| Crystal | Symmetry | Method | Result | measured |
|---|---|---|---|---|
| CoFeN2 | R3m | r2SCAN | Im ε$_{inter}$ at ħω = 0.5 eV 48; Im ε$_{inter}$ at ħω = 0.75 eV 31; Im ε$_{inter}$ at ħω = 1 eV 38; Im ε$_{inter}$ at ħω = 1.25 eV 26; Im ε$_{inter}$ at ħω = 1.5 eV 25; Im ε$_{inter}$ at ħω = 2 eV 21 | - |
| Ag$_{5}$ZnGa | P4/mmm, #123 | r2SCAN | real part of the dielectric constant at a wavelength of 633 nm -20; imaginary part of the dielectric constant at a wavelength of 633 nm 6.0 | - |
| HfNiRhPd | Pmmm, #47 | r2SCAN | hafnium 5d density of states at the Fermi energy per eV per hafnium atom 0.16; nickel 3d density of states at the Fermi energy per eV per nickel atom 1.01; rhodium 4d density of states at the Fermi energy per eV per rhodium atom 0.62; palladium 4d density of states at the Fermi energy per eV per palladium atom 0.34 | - |
| U(PO4)(OH) | Cmce | r2SCAN+U | average volume per atom 12 Å³ per atom | volume 12.10 Å³/atom (293 K, diffraction) |
| TlIn$_{4}$Cl$_{5}$ | I4/m, #87 | r2SCAN+rVV10 | m$_{h}$ (∥ ab) 0.41 m_0; effective hole mass along the crystallographic c axis 0.36 m_0 | - |
| Ta6NiGa2 | P-62m | r2SCAN | Im ε$_{inter}$ at ħω = 0.5 eV 55; Im ε$_{inter}$ at ħω = 0.75 eV 30; Im ε$_{inter}$ at ħω = 1 eV 40; Im ε$_{inter}$ at ħω = 1.25 eV 36; Im ε$_{inter}$ at ħω = 1.5 eV 31; Im ε$_{inter}$ at ħω = 2 eV 23 | - |
| La$_{6}$Au$_{2}$N | P2$_{1}$/c, #14 | r2SCAN | nitrogen 2p occupation number per atom 3.9; occupied N 2p band center relative to the Fermi level -3.32 eV | - |
| La$_{6}$Cu$_{2}$Sn$_{7}$ | C2/m, #12 | r2SCAN | incompressibility 62 GPa | - |
| ZrPdAuZn | F$\bar{4}$3m, #216 | r2SCAN | unscreened Drude plasma energy 5.33 eV; lowest-energy plasmon 12.24 eV; fraction of incident sunlight absorbed by an opaque specimen 40 %; fraction of daylight transmitted by a 10-nm-thick film 41 %; average interband ε₂ between 800 and 2500 nm 35 | - |
| Hf$_{3}$GaC | Cmcm, #63 | r2SCAN | incompressibility 157 GPa | - |
| La$_{2}$TiPt$_{3}$Si$_{4}$ | P$\bar{4}$m2, #115 | r2SCAN | DOS at E$_{F}$ 0.37 per eV per atom | - |
| CsKNbF$_{6}$ | P$\bar{3}$1c, #163 | r2SCAN | DOS effective mass m$_{d}$* of the conduction band 34 m_0; N$_{c}$ at 300 K 4.9e+21 cm⁻³; energy of the next same-spin conduction band above the lowest conduction band 0.00 eV; spin splitting between the conduction band edges 0.43 eV; density of states effective mass of holes 23 m_0; effective density of states for holes at T = 300 K 2.7e+21 cm⁻³ | - |
| Cs3La3US8 | R-3m | r2SCAN+rVV10 | U spin moment magnitude (with SOC) 1.76 μ_B; total spin moment M$_{spin}$ with spin–orbit coupling (SOC) 1.88 μB per formula unit | - |
| GaBi | P4/nmm | r2SCAN+rVV10 | unscreened Drude plasma energy 7.52 eV; minimum unscreened plasma energy over polarizations 3.35 eV; lowest-energy plasmon 14.25 eV; −ε$_{1}$/ε$_{2}$ at 633 nm 0.34; fraction of incident sunlight absorbed by an opaque specimen 27 %; fraction of daylight transmitted by a 10-nm-thick film 14 % | - |
| BaY2In2 | P4/mbm | r2SCAN | site-projected magnetic moment of Y 0.15 μ_B | - |
| LaY2ScAs4 | P2/m | r2SCAN+rVV10 | abs(C$_{Q}$) for Sc 1.52 MHz; highest NQR transition frequency for Sc 0.324 MHz | - |